Calculated properties

At the DFT (PBEsol) level, BAlSbAs (Pmc21) (Pm order with 67% unlike pairs) shows a calculated band gap of 0.00 eV. At the DFT (r2SCAN) level, cadmium sulfate (F4̄3m) (under 1.5 GPa pressure) shows a unit cell dimension a of 8.244 Å, a density of 2.471 g/cm^3, an average nearest-neighbor distance of 1.567 Å and a ⟨d⟩ from the Cd site to its 4 NNs of 2.111 Å. Experiment gives CdSO4 (Pmn21) at ambient pressure a density of 4.691 g/cm³ (given as specific gravity). At the DFT (PBE) level, cubic lead zirconate (starting symmetry: Pmmm) shows a Hill-averaged shear modulus GH of 77.60 GPa, a modulus of elasticity (Hill average) of 199.7 GPa, a total energy with respect to the I4/m structure of 12.92 meV/atom, a Poisson's ratio (Hill) of 0.287 and a polycrystalline longitudinal sound velocity of 5.753 km/s. At the revTPSS level, In₆P₃As₂Sb (P4̄m2) (remark: doubtful: the gap is so narrow that the bands may be crossed or inverted) shows a calculated direct band gap of 0.048 eV. According to DFT (PBEsol), ordered CdS₀.₅Se₀.₅ (R3̄m) has a formation enthalpy of -0.49 eV atom⁻¹. According to DFT (PBE), Ti4CoAl7 (Imm2) has a unit cell dimension a of 3.885 Å, a cell length b of 3.914 Å, a c-axis lattice parameter of 24.25 Å, a density of 3.957 g/cm^3, an average nearest-neighbor distance of 2.716 Å and a minimum first-shell distance around Ti of 2.678 Å. According to HSE06@PBE, Al8Te3Se3S2 (Pm) has a calculated direct band gap of 1.570 eV. At the DFT (PBE) level, vanadium manganese cobalt antimonide (V₂MnCoSb₂) (R3m) shows a Hill-averaged shear modulus GH of 58.89 GPa, a modulus of elasticity (Hill average) of 156.8 GPa, a C11 of 226.9 GPa, a C12 of 114.7 GPa and a C13 of 119.8 GPa. At the PBEsol+SOC level, a sheet of ScSbTe3 (remark: doubtful) shows an ionisation energy of 4.38 eV. According to LDA (VWN), MgZnGa4O8 (F-43m) has a calculated band gap of 2.55 eV. Experiment gives Zn0.5Mg0.5Ga2O4 (alloy, spinel, Fd-3m) a band gap of 4.75 eV (single crystal). According to PET-OMat-S (machine-learned potential), Cs₃SbAsI₉ (P3m1) has a formation enthalpy of -1.00 eV atom⁻¹. According to PBE+D3(BJ), ordered W₀.₅Mo₀.₅S₀.₅Se₁.₅ (P3m1) (biaxial ε∥ = -0.75%, (0001) plane) has a V/N of 18.9 Å^3/atom. According to PBE0@PBE, lead metasilicate (Pm3̄m) has a calculated band gap of 3.16 eV. According to DFT (PBEsol), chalcopyrite zinc tin arsenide (I4̄2d) has a density of 5.528 g/cm^3, an average nearest-neighbor distance of 2.495 Å, a unit cell dimension a of 5.845 Å, a c-axis lattice parameter of 11.74 Å and a ⟨d⟩ from the Zn site to its 4 NNs of 2.452 Å. Experimentally, it has a density of 5.53 g/cm³ (chalcopyrite, pycnometric) and a = 5.85, c = 11.7 Å. At the DFT (r2SCAN) level, ordered Sn₀.₅Ge₀.₅Se₂ (Cmmm) (remark: doubtful: it includes the strain energy of another functional's geometry) shows a formation enthalpy of -0.05 eV atom⁻¹. At the MACE-MPA-0 (machine-learned potential) level, lanthanum yttrium aluminum oxide (LaYAl₂O₆) (P4/mmm) shows a C44 of 135.9 GPa, a Poisson's ratio (Hill) of 0.238, a polycrystalline longitudinal sound velocity of 7.816 km/s, a transverse sound velocity vt of the polycrystalline aggregate of 4.583 km/s and a Debye characteristic temperature from elastic data of 686.8 K. According to rev-vdW-DF2, Ge₃Cl₈ (P2₁/c) (remark: doubtful) has an electron effective mass of 1.52 m0. At the DFT (r2SCAN) level, B2 cobalt monosilicide shows a density of electronic states g(E) within roughly 0.2 eV on either side of the Fermi level of 0.344 states/eV per atom, an average band velocity magnitude at EF of 3.397 10⁵ m/s, an electron spin polarization in an energy window around EF of -46.35 % and a maximum local spin moment of 0.943 μ_B. According to SevenNet-0 (machine-learned potential), RuCo2Cu (Imm2) has a V/N of 12.1 Å^3/atom. At the MEAM (force field) level, L12 FeNi₃ shows a polycrystalline longitudinal sound velocity of 6.017 km/s, a transverse sound velocity vt of the polycrystalline aggregate of 3.322 km/s and a Debye characteristic temperature from elastic data of 492.3 K. Measurements on FeNi3 (phase not stated) find a Debye temperature of 400 K (calorimetric, approximate value, specific heat). According to DFT (PBEsol), SbTaO₄ (Pmn2₁) (remark: without LO-TO splitting) has a highest Γ-point phonon frequency of 763 cm^-1. At the DFT (PBE) level, a two-dimensional (2D) nanosheet of gallium telluride (remark: without LO-TO splitting) shows a highest Γ-point phonon frequency of 283 cm^-1. At the DFT (PBE) level, SrTaP₂Cl (Ima2) shows a density of electronic states g(E) within roughly 0.2 eV on either side of the Fermi level of 0.183 states/eV per atom. According to DFT (PBE), GaAl5PAs5 (P3m1) (-0.75% biaxial strain in the (0001) plane) has a unit cell dimension a of 3.714 Å, a c-axis lattice parameter of 18.33 Å, a density of 4.627 g/cm^3, an average nearest-neighbor distance of 2.618 Å, a minimum first-shell distance around P of 2.571 Å and a longest P–neighbour distance in the first coordination sphere of 2.579 Å. According to Buckingham (force field), rutile (titanium dioxide) (biaxial ε∥ = -1.2%, (001) plane) has a V/N of 10.0 Å^3/atom. In experiments on unstrained TiO2 (P42/mnm), the volume is 10.39 Å³/atom (diffraction). According to LAK, ordered Hf₀.₈Ti₀.₂Si (Immm) (remark: doubtful: it includes the strain energy of another functional's geometry) has a formation enthalpy of -0.46 eV atom⁻¹. At the DFT (PBEsol) level, Li2WO4 (Fd-3m) (+2.4% biaxial strain in the (001) plane) shows a density of 5.648 g/cm^3, an average nearest-neighbor distance of 1.875 Å, a minimum first-shell distance around O of 1.797 Å, a longest O–neighbour distance in the first coordination sphere of 1.797 Å and a strain perpendicular to the (001) plane of -2.254 %. According to DFT (PBEsol), alpha-silicon nitride has an electron effective mass of 0.70 m0. When Si3N4 (amorphous) is measured, the electron mass is 0.5 m_e (film, approximate value). At the PET-MAD-S 1.6 (machine-learned potential) level, LaAgGa₃ intermetallic (I4̄m2) shows a frequency of the lowest Γ-point optical mode (negative values denote imaginary frequencies) of 39.26 cm^-1. At the SevenNet-l3i5 (machine-learned potential) level, IrCo₂ intermetallic (P3̄m1) (biaxial ε∥ = +1.6%, (0001) plane) shows a total energy per atom referenced to zero strain of 11.09 meV/atom and an average in-plane stress (tensile positive) of 8.255 GPa. According to DFT (PBE), yttrium gallium oxide (YGa₃O₆) (R3) has a V/N of 11.1 Å^3/atom. At the vdW-DF-C09 level, hexagonal cadmium selenide (biaxial ε∥ = +1.5%, (0001) plane) shows a total energy per atom referenced to zero strain of 3.082 meV/atom and an average in-plane stress (tensile positive) of 1.112 GPa.